Computed values

wurtzite LiBr in P63mc by rSCAN → computed direct band gap 5.537 eV [measured: LiBr (Fm-3m): optical gap 7.2 eV (lowest absorption peak)]
InSbTe₃, ultrathin sheet, biaxial strain ε∥ = +3.2% by DFT-PBE → computed direct band gap 0.999 eV
berthierite (FeS₄Sb₂) by HSEsol → computed direct band gap 1.927 eV
LaGeAlTiO6 in F-43m by DFT (LDA) → computed direct band gap 2.619 eV
BaZrS3 in P63/mmc, on the lattice of BaZrSe3 by LAK → computed direct band gap 0.607 eV [measured: unstrained BaZrS3 (distorted perovskite, Pnma): band gap 1.81 eV (ceramic, 300 K, photoluminescence)]
Y2O3 in Pbcn by HSE06+D3(BJ)-ATM → computed direct band gap 6.003 eV [measured: Y2O3 (Ia-3): band gap 5.6 eV (approximate value)]
GaInO₆Sc₂ in P3̄m1, -1.5% strain applied along the [112̄0] axis by DFT-PBE → computed direct band gap 2.019 eV
In₈S₃Se₃Te₂ in Pm by HSE06@PBE → computed direct band gap 1.063 eV